First-principles data

| Formula | Space group | System | Theory | Remark | Result | lab value |
|---|---|---|---|---|---|---|
| orthorhombic CoGa$_2$(001) surface | Cmcm, no. 63 | 12.1 Å film | HSE06 | doubtful: it includes the strain energy of another functional's geometry | surface energy σ 1.46 J/m² | - |
| tetragonal BaIn$_2$PtRh(100) surface | P4/nmm, no. 129 | 4.6 Å film | r2SCAN | - | D(E) averaged from about 0.2 eV below to about 0.2 eV above E$_F$ 0.511 states/eV per atom | - |
| tetragonal Ir$_8$Mn | I4/mmm, no. 139 | Fe substitutional on Ir (next to 10 Ir and 2 Mn), 1 in 24 | HSE06 | - | D(E) averaged from about 0.4 eV below to about 0.4 eV above E$_F$ 0.575 states/eV per atom; spin polarization near the Fermi level 12.77 %; maximum atom-resolved spin moment 3.827 μ_B | - |
| rhombohedral C$_4$CrTa$_4$V | R-3m, no. 166 | neutral vacancy on the C sublattice (next to 3 Ta and 3 V), 40-atom cell | r²SCAN+rVV10 | - | D(E) averaged from about 0.4 eV below to about 0.4 eV above E$_F$ 0.392 states/eV per atom; spin polarization near the Fermi level 21.43 %; total magnetic moment per cell 7.624 μ_B; maximum atom-resolved spin moment 2.105 μ_B | - |
| Mn$_8$N | - | (111)-cut slab, about 8 Å thick | PBEsol | doubtful | cell length a 5.044 Å; mean nearest-neighbour distance 2.003 Å; thickness d from the bottommost to the topmost atom 6.229 Å | - |
| tetragonal Ag$_3$Al$_4$GaSr$_2$ | P-4m2, no. 115 | neutral Ga self-interstitial, 30-atom cell | HISS | - | D(E) averaged from about 0.4 eV below to about 0.4 eV above E$_F$ 0.329 states/eV per atom | - |
| tetragonal Ga$_2$Te$_5$ | I4/m, no. 87 | Nb substitutional on Ga, 12.5% Nb | r2SCAN | - | total magnetic moment per cell 2 μ_B; maximum atom-resolved spin moment 1.431 μ_B | - |
| orthorhombic CaNi$_2$P$_4$(100) surface | Fddd, no. 70 | 3.8 Å film | LDA | - | D(E) averaged from about 0.2 eV below to about 0.2 eV above E$_F$ 0.413 states/eV per atom | - |
| tetragonal LaNNi | P4$_2$/mmc, no. 131 | - | HSE06 | - | enthalpy of formation -0.92 eV/atom | - |
| Mg2Si | Pnma | (001) surface, 16.0 Å film | HSE06 | - | calculated bandgap energy 0.00 eV | bulk Mg2Si (cubic, Fm-3m): band gap 0.77 eV |
| rhombohedral Co$_2$NiRu(11-20) surface | R3m, no. 160 | 6.3 Å film | HSE06 | doubtful: it includes the strain energy of another functional's geometry | surface energy σ 1.99 J/m² | - |
| orthorhombic C$_2$GeNb$_6$Sn | Amm2, no. 38 | - | PBEsol | - | enthalpy of formation -0.54 eV/atom | - |
| U3As4 | I-43d | - | MS0 | - | D(E) averaged from about 0.4 eV below to about 0.4 eV above E$_F$ 1.681 states/eV per atom; spin polarization near the Fermi level 89.63 %; maximum atom-resolved spin moment 1.947 μ_B | ordered moment 1.82 μB (Th3P4 type, for U, net moment along [111]) |
| In2GaP2Sb | Cm | Sn substituting for In (next to 3 P and 1 Sb), 1 in 12 | r2SCAN | doubtful | energy of substitution 1.28 eV | - |
| tetragonal B$_2$Ti$_2$W(100) surface | P4/mbm, no. 127 | 6.0 Å film | PBEsol | - | surface energy σ 3.66 J/m² | - |
| tetragonal Ba$_3$CaMg$_2$(110) surface | P4/mmm, no. 123 | 9.0 Å film | r2SCAN | - | work function Φ 2.50 eV | - |
| monoclinic Mo$_3$S$_5$SeTaTe$_2$ | Cm, no. 8 | - | HSE06+D3(BJ) | doubtful: it includes the strain energy of another functional's geometry | enthalpy of formation -0.85 eV/atom | - |
| tetragonal AlCo$_5$NbTi | P4/mmm, no. 123 | - | r2SCAN | - | D(E) averaged from about 0.4 eV below to about 0.4 eV above E$_F$ 0.440 states/eV per atom; spin polarization near the Fermi level -10.70 %; maximum atom-resolved spin moment 1.276 μ_B | - |
| CoAlGe | P4/nmm | - | r2SCAN | - | enthalpy of formation -0.27 eV/atom | - |
| C15 TiCo2 | Fd-3m | - | BEEF-vdW | - | D(E) averaged from about 0.4 eV below to about 0.4 eV above E$_F$ 1.498 states/eV per atom | - |
| trigonal Cd$_3$S$_3$TeZn(11-20) surface | P3m1, no. 156 | 6.2 Å film | HSE06 | - | mean nearest-neighbour distance 2.456 Å; vertical distance between the film's topmost and bottommost nuclei 5.138 Å; minimum interatomic distance 2.257 Å | - |
| hexagonal Ga2S3 | P61 | - | LDA | doubtful: it includes the strain energy of another functional's geometry | enthalpy of formation -0.74 eV/atom | Ga2S3 (Cc): formation enthalpy -516 kJ/mol (298 K, thermochemical tables) |
| Fe$_5$GeNi$_6$ | - | (001)-cut slab, about 10 Å thick (on the ordered crystal's own axes), with Co for the outermost Fe | PBEsol | - | mean nearest-neighbour distance 2.416 Å; thickness d from the bottommost to the topmost atom 8.631 Å; nearest-neighbour distance from a substitution site to the rest of the slab 2.379 Å | - |
| orthorhombic CSSc$_4$Se | Imma, no. 74 | - | PBEsol | - | D(E) averaged from about 0.4 eV below to about 0.4 eV above E$_F$ 0.580 states/eV per atom | - |
| monoclinic Cr$_3$O$_8$Zn$_2$(100) surface | C2/m, no. 12 | 14.2 Å film | rMS-RPBEl | - | magnetic moment 0.46 μB per atom | - |
| MoRh4Pt4 | I4/mmm | neutral Rh-on-Pt antisite, 27-atom cell, from the pure elements | PBEsol | - | energy of formation 0.04 eV | - |
| V5W4Cr | P4/mmm | - | PBEsol | without LO-TO splitting | highest optical phonon frequency at Γ 331 cm-1 | - |
| rhombohedral C$_2$Sc$_3$ | R-3c, no. 167 | Lu substitutional on Sc, 1 in 18 | r2SCAN | - | cell length a 5.742 Å; length of lattice vector c 16.16 Å; average distance from the dopant site to its 4 nearest neighbors 2.410 Å; relative change in mean atomic volume 0.888 % | - |
| tetragonal Bi$_4$SY$_5$(001) surface | I4/m, no. 87 | 9.2 Å film | HSE06 | doubtful: it includes the strain energy of another functional's geometry | surface energy σ 0.48 J/m² | - |
| tetragonal FeNb$_2$ | I4/mmm, no. 139 | - | vdW-DF-C09 | - | D(E) averaged from about 0.2 eV below to about 0.2 eV above E$_F$ 0.894 states/eV per atom; average Fermi velocity 3.546 10⁵ m/s; spin polarization near the Fermi level 36.93 %; maximum atom-resolved spin moment 1.236 μ_B | - |
| Ag$_8$Y$_3$ | - | (001)-cut slab, about 11 Å thick ({210} on the underlying cubic axes), with Au for the outermost Ag | HSE12s | - | calculated bandgap energy 0.00 eV | - |
| monoclinic Ge$_4$Sn$_3$(001) surface | C2/m, no. 12 | 12.8 Å film, hydrogen-capped | HSE06 | - | calculated E$_g$^dir 1.081 eV | - |